DFT results

orthorhombic ZrTi₂VSi₄ [Pmmm], +1.5% shear deformation between [100] and [010]; DFT-PBEsol; average nearest-neighbour interatomic distance: 2.570 Å; shortest Ti–X distance (X in the first shell): 2.525 Å; maximum first-shell Ti–neighbour separation r_max: 2.941 Å
willemite-II Si₃N₄; DFT-PBEsol (remark: without LO-TO splitting); ω_max(Γ): 923 cm^-1; vs expt.: Si3N4 (beta, P63/m): highest zone-centre phonon 1045 cm⁻¹ (ceramic, 300 K, micro-Raman)
Na2SeO3 [P321]; DFT-PBEsol; unit-cell edge length a: 5.592 Å; unit-cell edge length c: 6.324 Å; mass density: 3.354 g/cm³; average nearest-neighbour interatomic distance: 1.947 Å; shortest Na–X distance (X in the first shell): 2.371 Å; maximum first-shell Na–neighbour separation r_max: 2.489 Å; vs expt.: Na2SeO3 (monoclinic, P21/c): density 3.4 g/cm³
1H-CaAlSi [P6̄m2], ε_biax = +1% in the (0001) plane; DFT-PBE; D(E) averaged from about 0.2 eV below to about 0.2 eV above E_F: 0.347 states/eV per atom; Fermi velocity averaged over the Fermi surface: 6.555 10⁵ m/s; strain energy E_s: 2.592 meV atom⁻¹; average in-plane stress (σ_xx + σ_yy)/2 (tensile > 0): 1.892 GPa
trigonal LiAu₂ [P3̄m1], ε_biax = +1.2% in the (0001) plane; rSCAN; theoretical energy gap: 0.00 eV
tetragonal SrBr₂ [P4₂/mnm], lattice fixed to that of CaBr₂; PET-OMAD-S (machine-learned potential) (remark: without LO-TO splitting); ω_max(Γ): 206 cm^-1
cubic TeSe [F4̄3m]; SevenNet-0 (machine-learned potential); volume per atom: 37.9 Å³ per atom
orthorhombic BaSi₆N₈ [Imm2], ε_biax = +1% in the (100) plane; DFT-r2SCAN; unit-cell edge length a: 7.887 Å; cell parameter along the b axis: 9.447 Å; unit-cell edge length c: 4.888 Å; mass density: 3.811 g/cm³; average nearest-neighbour interatomic distance: 1.790 Å; shortest Si–X distance (X in the first shell): 1.672 Å; vs expt.: BaSi6N8 (Imm2): a = 7.932, b = 9.344, c = 4.836 Å (powder X-ray diffraction, on the paper's own axes)
monoclinic BaNi₂As₂ [C2/m]; DFT-PBEsol; volume per atom: 19.5 Å³ per atom
monoclinic Cd₄SSe₂Te [Pm], [010] axis strained uniaxially by -0.75%; DFT-PBE; strain energy E_s: 0.285 meV atom⁻¹; σ (uniaxial, tension positive): -0.310 GPa
monoclinic ZrO2 [P21/c], +0.75% biaxial strain in the (001) plane; rigid-ion Morse (force field); volume per atom: 11.9 Å³ per atom; vs expt.: unstrained ZrO2 (P21/c): volume 11.73 Å³/atom (298 K, diffraction)
wurtzite InN; DFT-PBE; mass density: 6.691 g/cm³; average nearest-neighbour interatomic distance: 2.179 Å; unit-cell edge length a: 3.575 Å; unit-cell edge length c: 5.778 Å; mean bond length between the N site and its 4 nearest neighbours: 2.182 Å; vs expt.: density 6.88 g/cm³ (wurtzite, 300 K), a = 3.53 Å (300 K)
hexagonal Ta₂CN [P6̄m2], +2.4% strain along the [0001] axis, no transverse cell relaxation; DFT-PBE; D(E) averaged from about 0.2 eV below to about 0.2 eV above E_F: 0.551 states/eV per atom; Fermi velocity averaged over the Fermi surface: 3.717 10⁵ m/s; strain energy E_s: 15.13 meV atom⁻¹; σ (uniaxial, tension positive): 17.66 GPa
TiNbRu2 [P4/mmm]; DFT-r2SCAN; D(E) averaged from about 0.2 eV below to about 0.2 eV above E_F: 0.679 states/eV per atom; Fermi velocity averaged over the Fermi surface: 3.797 10⁵ m/s
MgHg5Se3Te3 [P3m1]; DFT-PBEsol (remark: without LO-TO splitting); ω_max(Γ): 241 cm^-1
cubic In₃GaP₄ [P4̄3m]; DFT-PBEsol; lowest optical phonon frequency at Γ (imaginary shown as negative): 66.09 cm^-1
trigonal W₄SeTe₇ [P3m1]; HSE06@PBE; theoretical energy gap: 1.04 eV
In4AlP3As2 [R3m], -1.6% biaxial strain in the (0001) plane; DFT-PBE; strain along the (0001) plane normal: 0.881 %
Sn2HfS6 [P-3m1]; PBE+D3(BJ); conduction-band effective mass: 0.52 m₀
Li2Fe2PAs [P4mm], spins alternating (001) planes; DFT-PBE; mass density: 4.590 g/cm³; average nearest-neighbour interatomic distance: 2.382 Å
rhombohedral Au₄InBi [R3], -4.5% (0001) biaxial strain, out-of-plane dimension fixed; DFT-PBEsol; average nearest-neighbour interatomic distance: 2.792 Å; shortest Au–X distance (X in the first shell): 2.747 Å; maximum first-shell Au–neighbour separation r_max: 3.569 Å
Sr2HfTiO6 [Amm2]; revPBE (remark: doubtful); conduction-band effective mass: 2.80 m₀
orthorhombic W₃MoS₈ [Imm2], ε_biax = -2% in the (010) plane; DFT-PBE; theoretical direct band gap: 1.458 eV; vs expt.: Mo0.25W0.75S2 (alloy, P63/mmc): optical gap 1.9 eV (1 layer, reflectance contrast at room temperature)
trigonal Sb₂AlP₃ [P3̄m1]; DFT (LDA) (remark: without LO-TO splitting); ω_max(Γ): 273 cm^-1